We ran r²SCAN on FrYV2O7 [R3m] and found that its net magnetic moment μ is 0.00 Bohr magnetons per atom.
We ran r2SCAN+U+rVV10 on MnWI5 [Cmme] and found that its maximum local magnetic moment is 4.49 μB, its μ_0M is 0.00 T and its energy of the lowest non-ferromagnetic order relative to the ferromagnetic state is -111 meV per magnetic atom.
When TiMn4BeGa2 [I4_1/amd] is calculated with r²SCAN, the maximum local magnetic moment is 3.26 μB, the μ_0M is 1.21 T and the magnitude of the spin polarization at the Fermi level is 17 %.
When silver(I) tungstate (Ag2WO4) [Fd-3m] is calculated with PBEsol, the average volume per atom is 14.2 Å³ per atom.
We ran r²SCAN on PtAuF6 [Cmcm] and found that its ρ_calc is 7.20 g/cc, its E_hull (compound itself excluded from the hull) is 27 meV per atom and its crystal binding energy relative to isolated atoms is 3.08 eV per atom.
We ran r2SCAN+rVV10 on PtInI7 [P-1] and found that its E_f is -0.31 eV per atom.
We ran PBE on double perovskite Sr2ErRuO6 (remark: 4f moments left out) and found that its net magnetic moment μ is 0.00 Bohr magnetons per atom.
When Cs2AgBiBr6 [Fm-3m] is calculated with HSE06, the calculated smallest direct band-gap energy E_g,dir is 3.19 eV. In experiments on Cs2AgBiBr6 (Fm-3m), the smallest direct gap is 2.5 eV (film, optical absorption).
When LaAc3Fe4O12 [P4_2/mmc] is calculated with r2SCAN+U, the E_f is -2.84 eV per atom.
When Ca2Pm3S4 [P-3m1] is calculated with r2SCAN+rVV10, the ρ_calc is 4.70 g/cc, the E_hull (compound itself excluded from the hull) is 67 meV per atom and the density of states at the Fermi level is 0.51 per eV per atom.
We ran r2SCAN+rVV10 on Ni2Cr2O7 [P-31m] and found that its net magnetic moment μ is 0.00 Bohr magnetons per atom.
We ran r2SCAN+rVV10 on KI3 [Pnma] and found that its rigidity modulus is 5 GPa and its modulus of elasticity is 14 GPa.
We ran HSE06 on BaHgO2 [P63/mmc] and found that its calculated smallest direct band-gap energy E_g,dir is 4.03 eV, its ρ_calc is 6.42 g/cc and its E_hull (compound itself excluded from the hull) is -226 meV per atom.
We ran r2SCAN+rVV10 on CsBiP2S6 [P-1] and found that its net magnetic moment μ is 0.00 Bohr magnetons per atom.
When Cs2Si2S5 [I-42m] is calculated with PBE, the ρ_calc is 2.67 g/cc, the E_hull (compound itself excluded from the hull) is 8 meV per atom and the crystal binding energy relative to isolated atoms is 3.89 eV per atom.
We ran r²SCAN on HfNb3Re4C2 [P4mm] and found that its net magnetic moment μ is 0.00 Bohr magnetons per atom.
When RbInCrF4 [Cccm] is calculated with r2SCAN+U, the net magnetic moment μ is 0.00 Bohr magnetons per atom.
We ran r²SCAN on Mg4CdZnN4 [Cmmm] and found that its average volume per atom is 16.6 Å³ per atom.
We ran r²SCAN on hexagonal epsilon-niobium nitride and found that its ρ_calc is 8.21 g/cc, its E_hull (compound itself excluded from the hull) is 246 meV per atom, its crystal binding energy relative to isolated atoms is 6.70 eV per atom and its density of states at the Fermi level is 0.57 per eV per atom. As measured, NbN (hexagonal) has a density of 8.43 g/cm³. As measured, NbN (phase not stated) has a cohesive energy of 7.51 eV per atom.
When Mn2FePd6Cu [I-4m2] is calculated with r²SCAN, the maximum local magnetic moment is 4.05 μB, the μ_0M is 0.00 T, the magnitude of the spin polarization at the Fermi level is 0.0 % and the energy of the lowest non-ferromagnetic order relative to the ferromagnetic state is -111 meV per magnetic atom.
When LaZn2 [Imma] is calculated with PBE, the average volume per atom is 22.6 Å³ per atom. In the lab, LaZn2 (Imma) shows a volume of 23.00 Å³/atom (diffraction).
We ran r²SCAN on BaY2S4 [Cmcm] and found that its net magnetic moment μ is 0.00 Bohr magnetons per atom.
We ran r²SCAN on LiHgMoO4 [P-1] (element: Li) and found that its average binding energy of the Li atoms is 3.73 eV per atom, its mean deinsertion voltage from the starting composition to the Li-free host is 3.73 V, its ΔV/V_0 on Li insertion (V_0 = volume of the Li-free host) is 25.5 % and its energy above competing phases after complete Li removal is 59 meV per atom.
We ran HSE06 with spin-orbit coupling on chalcopyrite TlAgTe2 and found that its calculated band gap is 0.00 eV. As measured, TlAgTe2 (phase not stated) has a band gap of 0.6 eV.